DFT results

Yttrium substituting for tantalum (site 1 of 2) in O₁₁SrTa₄ in P6₃22, no. 182 (site fraction 1/8) was studied in DD-r2SCANH, where its theoretical largest energy gap near the Fermi level equals 3.200 eV, its theoretical energy gap between occupied and unoccupied states equals 2.656 eV, its total spin magnetic moment of the cell equals 2 μ_B and its largest single-site spin moment (m_max) equals 0.788 μ_B.
Within DSH, cubic SrTiO3 in Pm-3m is found to have a theoretical largest energy gap near the Fermi level of 4.148 eV and a theoretical energy gap between occupied and unoccupied states of 4.148 eV. In the lab, SrTiO3 (Pm-3m) shows a band gap of 3.18 eV (cubic perovskite).
Within B3PW91, C substituting for N in La4NS3Cl3 in P63mc (1 in 4) is found to have a theoretical largest energy gap near the Fermi level of 2.188 eV, a total spin magnetic moment of the cell of 1 μ_B and a largest single-site spin moment (m_max) of 0.345 μ_B.
AlIn₂N₃ in R3, no. 146 was studied in PBEsol+D3(BJ), where its theoretical largest energy gap near the Fermi level equals 0.720 eV and its theoretical energy gap between occupied and unoccupied states equals 0.720 eV.
Cs3Rb2AuBi2 in R-3m was studied in MS1, where its theoretical largest energy gap near the Fermi level equals 0.805 eV and its theoretical energy gap between occupied and unoccupied states equals 0.805 eV.
Silicon substituting for tin (site 1 of 2) in S₂Sn in R3̄m, no. 166 (site fraction 1/12) was studied in optB86b-vdW, where its theoretical largest energy gap near the Fermi level equals 1.123 eV and its theoretical energy gap between occupied and unoccupied states equals 1.123 eV. As measured, undoped S2Sn (2H polytype, hexagonal layered, P-3m1) has a band gap of 2.48 eV (single crystal, 0 K, FTIR optical absorption).
Within mBJ, AgGa₂IS₃ in Cm, no. 8 is found to have a theoretical largest energy gap near the Fermi level of 2.155 eV and a theoretical energy gap between occupied and unoccupied states of 2.155 eV.
Al₃BGa₂N₆ in R3, no. 146 was studied in B3LYP, where its theoretical largest energy gap near the Fermi level equals 5.239 eV and its theoretical energy gap between occupied and unoccupied states equals 5.239 eV.
Li2FeSiO4 in Pmn21 was studied in SOGGA11, where its theoretical largest energy gap near the Fermi level equals 1.350 eV and its theoretical energy gap between occupied and unoccupied states equals 0.086 eV.
Iridium substituting for gallium (site 2 of 2) in CaGa₄O₇ in C2/c, no. 15 (site fraction 1/8) was studied in PBE0, where its theoretical largest energy gap near the Fermi level equals 2.812 eV and its theoretical energy gap between occupied and unoccupied states equals 2.812 eV.
A neutral rubidium antisite on the calcium site in CaCl₃Rb in R3c, no. 161 (supercell size: 40 atoms) was studied in optB88-vdW, where its theoretical largest energy gap near the Fermi level equals 5.164 eV and its theoretical energy gap between occupied and unoccupied states equals 0.000 eV.
Within r²SCAN, indium substituting for palladium in La₂O₅Pd₂ in P4₂/m, no. 84 (site fraction 1/8) (remark: doubtful) is found to have a theoretical largest energy gap near the Fermi level of 1.027 eV.